Heusler Co2HfSn [Fm-3m, No. 225]
functional: DFT (r2SCAN)
magnetization M: 0.5 μ_B/atom
expt.: saturation moment per atom = 0.5025 μB (polycrystal, SQUID magnetometry)

MgNiRhO4 [Imma, No. 74]
functional: r²SCAN+U
magnetization M: 0.1 μ_B/atom

Cr6Rh5Ir [Immm]
functional: DFT (r2SCAN)
magnetization M: 0.0 μ_B/atom

CsZnZrTe3 [P21/m, No. 11]
functional: r²SCAN+rVV10
magnetization M: 0.0 μ_B/atom

Sr2AuGa3 [Pmm2, No. 25]
functional: DFT (r2SCAN)
magnetization M: 0.0 μ_B/atom

CsZn2CrBr8 [R-3]
functional: r²SCAN+U+rVV10
magnetization M: 0.2 μ_B/atom

MoIr2Al8 [Immm, No. 71]
functional: DFT (r2SCAN)
magnetization M: 0.1 μ_B/atom

cesium hexafluoroosmate(IV) [P-3m1, No. 164]
functional: DFT (r2SCAN)
magnetization M: 0.0 μ_B/atom

TaFe4Ir [F-43m]
functional: DFT (r2SCAN)
magnetization M: 1.6 μ_B/atom

Ti2Ni2RhIrAl2 [P-4m2, No. 115]
functional: DFT (r2SCAN)
magnetization M: 0.0 μ_B/atom

NiCu [Pmmn, No. 59]
functional: DFT (r2SCAN)
magnetization M: 0.2 μ_B/atom

LiSrEuPoO6 [Pc, No. 7]
functional: DFT (r2SCAN)
magnetization M: 0.6 μ_B/atom

TiVAt6 [P-31m, No. 162]
functional: r²SCAN+rVV10
magnetization M: 0.0 μ_B/atom

MgFe2O4 [Cmcm]
functional: r²SCAN+U
magnetization M: 0.0 μ_B/atom
expt.: MgFe2O4 (spinel, Fd-3m): saturation moment per atom = 0.157 μB (extrapolated to 0 K)

V6MoCr [Cmmm]
functional: DFT (r2SCAN)
magnetization M: 0.0 μ_B/atom

CrFeRuSi [F-43m, No. 216]
functional: DFT (r2SCAN)
magnetization M: 0.0 μ_B/atom